Computed values

Within PET-OMAD-S (machine-learned potential), ordered Sn₀.₇₅Si₀.₂₅ [P4̄m2] is found to have a volume per atom of 30.6 Å³/atom.

Within PBE+D3(BJ), SeS [C2] (remark: doubtful) is found to have a volume per atom of 23.9 Å³/atom.

cubic Laves phase HfNi₂ was studied in GGA-PBE, where its volume per atom equals 13.9 Å³/atom. In experiments on it, the volume is 13.72 Å³/atom (diffraction).

Within GGA-PBE, Y₂BiSbO₇ [Imma] is found to have a volume per atom of 14.1 Å³/atom.

YGa3O6 [R3] was studied in GGA-PBEsol, where its volume per atom equals 10.7 Å³/atom.

Within GGA-PBEsol, cesium metaarsenite (CsAsO₂) [Pbcm] is found to have a volume per atom of 22.1 Å³/atom.

Yb2SO [P4/mmm] was studied in MACE-MPA-0 (machine-learned potential), where its volume per atom equals 18.0 Å³/atom.

Within GGA-PBE, GdLaPd₂Sb₄ [P4mm] is found to have a volume per atom of 25.0 Å³/atom.

Within GGA-PBEsol, rhombohedral antimony [R3̄m] is found to have a volume per atom of 29.8 Å³/atom. As measured, it has a volume of 29.99 Å³/atom (78 K, diffraction).

Within MACE-MPA-0 (machine-learned potential), TiSiO4 [P2] is found to have a volume per atom of 16.1 Å³/atom.

Zr₃RuW₂Si₃ [Amm2] was studied in GGA-PBE, where its volume per atom equals 16.6 Å³/atom.

Within PBE+D3(BJ), WMoS₂Se₂ [Cm] is found to have a volume per atom of 18.6 Å³/atom.

HfTi4N5 [Immm] was studied in GGA-PBE, where its volume per atom equals 10.1 Å³/atom.

Within optB88-vdW, AlGa3P4 [P-43m] is found to have a volume per atom of 21.0 Å³/atom.

Within PET-OMat-S (machine-learned potential), PtAg3 [Pm-3m] is found to have a volume per atom of 17.0 Å³/atom.

Within PET-OMAD-S (machine-learned potential), ordered NbAs₀.₅P₀.₅ [Pmm2] is found to have a volume per atom of 16.4 Å³/atom.

Within GGA-PBE, CoIrNi6Ge4Si4 [Pm] is found to have a volume per atom of 13.2 Å³/atom.

Within GGA-PBEsol, AlInGa₂Sb₄ [Cm] is found to have a volume per atom of 30.2 Å³/atom.

Within PET-OMAD-S (machine-learned potential), tantalum digermanide (TaGe₂) [P6₂22] is found to have a volume per atom of 15.8 Å³/atom. In the lab, it shows a volume of 15.79 Å³/atom (diffraction).

Within GGA-PBE, Y₄O₄Br₃Cl [I4mm] is found to have a volume per atom of 22.4 Å³/atom.

Within GGA-PBE, ScInN2 [P4/mmm] is found to have a volume per atom of 12.3 Å³/atom.

Within MACE-MPA-0 (machine-learned potential), Si7Ge [P-43m] is found to have a volume per atom of 20.8 Å³/atom.

Within SevenNet-l3i5 (machine-learned potential), V₂NbTa₂C₅ [Immm] is found to have a volume per atom of 10.6 Å³/atom.

CuAu-type In₀.₅Ga₀.₅P was studied in GGA-PBE, where its volume per atom equals 23.5 Å³/atom.